PBEsol gives Ga2PAs (space group Cm) a density of 4.776 g/cm³, an average distance from each atom to its closest neighbor of 2.384 Å, a cell length a of 14.55 Å, a unit cell dimension b of 3.913 Å, a lattice parameter c of 9.347 Å and a β (conventional cell) of 105.9 degrees. r2SCAN gives CaMg4O24PbS6 (space group P-3, no. 147) a density of 3.382 g/cm³, an average distance from each atom to its closest neighbor of 1.584 Å, a cell length a of 8.357 Å, a lattice parameter c of 7.476 Å, a mean Ca–neighbor distance (6 nearest neighbors) of 2.360 Å and a mean Pb–neighbor distance (6 nearest neighbors) of 2.560 Å. PBE predicts that InAlO3 (space group Cm) has a density of 5.439 g/cm³, an average distance from each atom to its closest neighbor of 1.912 Å, a cell length a of 12.30 Å, a unit cell dimension b of 3.179 Å, a lattice parameter c of 5.968 Å and a β (conventional cell) of 96.87 degrees. r2SCAN gives AsB5GaSb5 (space group Cm, no. 8) a density of 5.933 g/cm³, an average distance from each atom to its closest neighbor of 2.239 Å, a cell length a of 14.06 Å, a unit cell dimension b of 3.730 Å, a lattice parameter c of 8.969 Å and a β (conventional cell) of 106.0 degrees. PBEsol predicts that AlGaSb2 (space group P-4m2) has a density of 4.878 g/cm³, an average distance from each atom to its closest neighbor of 2.656 Å, a mean Ga–neighbor distance (4 nearest neighbors) of 2.653 Å and a mean Al–neighbor distance (4 nearest neighbors) of 2.665 Å. r²SCAN+D3(BJ) predicts that PtS8SnZr2 (space group C2/m, no. 12) has a density of 4.763 g/cm³, an average distance from each atom to its closest neighbor of 2.469 Å, a cell length a of 11.63 Å, a unit cell dimension b of 7.248 Å, a lattice parameter c of 8.390 Å and a β (conventional cell) of 132.1 degrees. PBE gives Rb8Se3S (space group Pm-3m) a density of 3.039 g/cm³, an average distance from each atom to its closest neighbor of 3.453 Å, a cell length a of 8.044 Å, a mean Se–neighbor distance (8 nearest neighbors) of 3.499 Å and a mean S–neighbor distance (8 nearest neighbors) of 3.437 Å. r2SCAN gives PdPt3Sr2 (space group R-3m, no. 166) a density of 11.96 g/cm³, an average distance from each atom to its closest neighbor of 2.924 Å, a cell length a of 5.521 Å, a lattice parameter c of 13.68 Å, a mean Pt–neighbor distance (6 nearest neighbors) of 2.768 Å and a mean Pd–neighbor distance (6 nearest neighbors) of 2.781 Å. r2SCAN gives ordered Al0.25Ga0.75 (space group Pm-3m, no. 221) a density of 5.739 g/cm³, an average distance from each atom to its closest neighbor of 2.891 Å, a mean Al–neighbor distance (12 nearest neighbors) of 2.891 Å and a mean Ga–neighbor distance (12 nearest neighbors) of 2.891 Å. PBEsol predicts that Ga3O6Ti (space group R3, no. 146) has a density of 5.856 g/cm³, an average distance from each atom to its closest neighbor of 1.943 Å, a cell length a of 5.055 Å, a lattice parameter c of 13.57 Å, a mean Ga–neighbor distance (6 nearest neighbors) of 2.022 Å and a mean Ti–neighbor distance (6 nearest neighbors) of 2.034 Å. rev-vdW-DF2 predicts that Mo3WSe2Te6 (space group Pmm2) has a density of 7.970 g/cm³, an average distance from each atom to its closest neighbor of 2.668 Å, a cell length a of 3.478 Å, a unit cell dimension b of 13.89 Å, a lattice parameter c of 6.019 Å and a mean Mo–neighbor distance (6 nearest neighbors) of 2.673 Å. PBEsol gives MoW2O9 (space group P-3m1) a density of 6.118 g/cm³, an average distance from each atom to its closest neighbor of 1.899 Å, a cell length a of 5.378 Å, a lattice parameter c of 6.585 Å, a mean W–neighbor distance (6 nearest neighbors) of 1.904 Å and a mean Mo–neighbor distance (6 nearest neighbors) of 1.895 Å. PBEsol predicts that Mg6O12SeTe (space group R-3, no. 148) has a density of 4.210 g/cm³, an average distance from each atom to its closest neighbor of 1.914 Å, a cell length a of 8.494 Å, a lattice parameter c of 10.31 Å, a mean Te–neighbor distance (6 nearest neighbors) of 1.920 Å and a mean Se–neighbor distance (6 nearest neighbors) of 1.819 Å. PBEsol predicts that ordered Ge0.5Sn0.25Si0.25O2 (space group Pm, no. 6) has a density of 6.001 g/cm³, an average distance from each atom to its closest neighbor of 1.866 Å, a cell length a of 4.440 Å, a unit cell dimension b of 2.923 Å, a lattice parameter c of 8.957 Å and a β (conventional cell) of 90.63 degrees. PBE gives Br2CsI4RbSn (space group Cm, no. 8) a density of 4.092 g/cm³, an average distance from each atom to its closest neighbor of 3.014 Å, a cell length a of 14.37 Å, a unit cell dimension b of 8.354 Å, a lattice parameter c of 8.336 Å and a β (conventional cell) of 125.4 degrees. PBE gives CsI6Li4Rb (space group C2/m, no. 12) a density of 3.736 g/cm³, an average distance from each atom to its closest neighbor of 3.000 Å, a cell length a of 7.920 Å, a unit cell dimension b of 14.73 Å, a lattice parameter c of 7.918 Å and a β (conventional cell) of 104.2 degrees. PBE predicts that Cu2Ag3Al (space group P2/m) has a density of 8.592 g/cm³, an average distance from each atom to its closest neighbor of 2.715 Å, a cell length a of 4.553 Å, a unit cell dimension b of 3.016 Å, a lattice parameter c of 6.814 Å and a β (conventional cell) of 99.41 degrees. PBE gives BiGe2SbSe4Te (space group Cm, no. 8) a density of 5.714 g/cm³, an average distance from each atom to its closest neighbor of 2.660 Å, a cell length a of 13.27 Å, a unit cell dimension b of 5.868 Å, a lattice parameter c of 9.445 Å and a β (conventional cell) of 133.4 degrees. PBEsol gives ordered Mg0.25Zn0.75F2 (space group Immm, no. 71) a density of 4.492 g/cm³, an average distance from each atom to its closest neighbor of 2.007 Å, a cell length a of 6.238 Å, a unit cell dimension b of 6.637 Å, a lattice parameter c of 6.650 Å and a mean Zn–neighbor distance (6 nearest neighbors) of 2.038 Å. PBE predicts that Bi3Pd6SbSe4 (space group Cm, no. 8) has a density of 9.033 g/cm³, an average distance from each atom to its closest neighbor of 2.583 Å, a cell length a of 11.99 Å, a unit cell dimension b of 8.521 Å, a lattice parameter c of 8.477 Å and a β (conventional cell) of 133.7 degrees. r2SCAN predicts that LuOs8Sc3 (space group P3m1, no. 156) has a density of 15.14 g/cm³, an average distance from each atom to its closest neighbor of 2.703 Å, a cell length a of 5.182 Å, a lattice parameter c of 8.638 Å, a mean Lu–neighbor distance (16 nearest neighbors) of 3.097 Å and a mean Sc–neighbor distance (16 nearest neighbors) of 3.087 Å. r2SCAN predicts that ordered CdAs0.5P1.5 (space group C2, no. 5) has a density of 4.699 g/cm³, an average distance from each atom to its closest neighbor of 2.358 Å, a cell length a of 9.136 Å, a unit cell dimension b of 7.678 Å, a lattice parameter c of 4.539 Å and a β (conventional cell) of 119.3 degrees. PBEsol gives ScAlN2 (space group Cm) a density of 3.366 g/cm³, an average distance from each atom to its closest neighbor of 1.947 Å and a mean Sc–neighbor distance (4 nearest neighbors) of 2.055 Å. Measurements on ZrCl4 (P2/c) find a density of 2.8 g/cm³ (specific gravity) and a = 6.361, b = 7.407, c = 6.256 Å (X-ray diffraction, on the paper's own axes). PBE+D3(BJ) predicts that zirconium tetrachloride (ZrCl4) (space group P2/c, no. 13) has a density of 2.809 g/cm³, an average distance from each atom to its closest neighbor of 2.395 Å, a cell length a of 6.324 Å, a unit cell dimension b of 7.407 Å, a lattice parameter c of 6.208 Å and a β (conventional cell) of 108.6 degrees.